Computed values

* cubic rhenium trioxide, +1% biaxial strain parallel to (110): TPSS V/N 14 Å^3/atom; vs observed: unstrained ReO3 (Pm-3m): volume 13.02 Å³/atom (diffraction)
* In6Ga6TeS2Se9 (P31m): PBE+D3(BJ) unit cell dimension a 6.724 Å, lattice constant c 16.58 Å, mass per unit volume 5.141 g/cm³, mean nearest-neighbour (NN) spacing 2.553 Å, shortest In–X distance (X in the first shell) 2.518 Å, d_max from In to its first coordination shell 2.796 Å
* TiSnS4, 2D sheet: DFT (r2SCAN) VBM depth below vacuum 6.7 eV
* demicheleite-(Cl) (bismuth sulfochloride), +2% uniaxial deformation along [010]: PBE+D3(BJ) unit cell dimension a 7.759 Å, lattice constant b 4.067 Å, lattice constant c 9.618 Å, mass per unit volume 6.050 g/cm³, mean nearest-neighbour (NN) spacing 2.725 Å, shortest S–X distance (X in the first shell) 2.627 Å; vs observed: BiSCl (Pnma): a = 7.75, b = 3.994, c = 9.976 Å (powder X-ray diffraction, on the paper's own axes); unstrained BiSCl (Pnma): density 6.04 g/cm³ (298 K, X-ray)
* orthorhombic PdNiSi2 (No. 31): SCAN electronic density of states near the Fermi level (within about 0.2 eV) 0.250 states/eV per atom
* hexagonal WNbSb2 (No. 187): MACE-MPA-0 (machine-learned potential) (remark: doubtful: it relaxed to a cell whose proportions differ from the given one's by over 8%) lowest optical-branch frequency at the BZ center (negative for an imaginary mode) 116.3 cm-1
* hexagonal RhCo (No. 187), +2% equibiaxial strain in (0001), other strain components zero: DFT-PBE electronic density of states near the Fermi level (within about 0.2 eV) 1.035 states/eV per atom, mean magnitude of the group velocity on the Fermi surface 3.696 10⁵ m/s, spin polarisation in the vicinity of the Fermi level -34.76 %, largest atomic spin magnetic moment 2.067 μ_B, E(ε) − E(0) 14.42 meV atom⁻¹, ⟨σ∥⟩ (tension positive) 9.313 GPa
* monoclinic Pb3ZnS2Se2 (No. 8): DFT (r2SCAN) ΔHf -0.6 eV atom⁻¹
* tetragonal ordered Mg0.5Cd0.25Zn0.25O (No. 99): MACE-MPA-0 (machine-learned potential) (remark: without LO-TO splitting) highest optical phonon frequency at Γ 531 cm-1
* HfTiO4 (P21), -0.75% biaxial strain in the (001) plane: DFT-PBEsol V/N 10 Å^3/atom
* tetragonal RbInS2 (No. 122), under 4.5 GPa pressure: DFT-PBEsol harmonic mean of the directional hole effective masses 0.576 m_0
* Cs4LiFeBr8 (P4/mmm): DFT-PBEsol largest atomic spin magnetic moment 2.515 μ_B
* tetragonal ordered HfSn0.5Si0.5O4 (No. 119), +4.5% biaxial strain parallel to (100): DFT (r2SCAN) lattice constant c 6.665 Å, mass per unit volume 6.930 g/cm³, mean nearest-neighbour (NN) spacing 1.851 Å, shortest Sn–X distance (X in the first shell) 1.948 Å, d_max from Sn to its first coordination shell 1.957 Å, out-of-plane strain normal to (100) -3.255 %
* cubic Cr6Zn6B (No. 227): DFT-PBE V/N 13 Å^3/atom
* WMo3S3Se5 (P3m1), -3% biaxial strain in the (0001) plane: PBE+D3(BJ) V/N 18 Å^3/atom
* trigonal ordered Sc0.5Ga0.5N (No. 156), at the lattice parameters of AlGaN2: GW (G₀W₀@PBE) calculated lowest direct bandgap 4.391 eV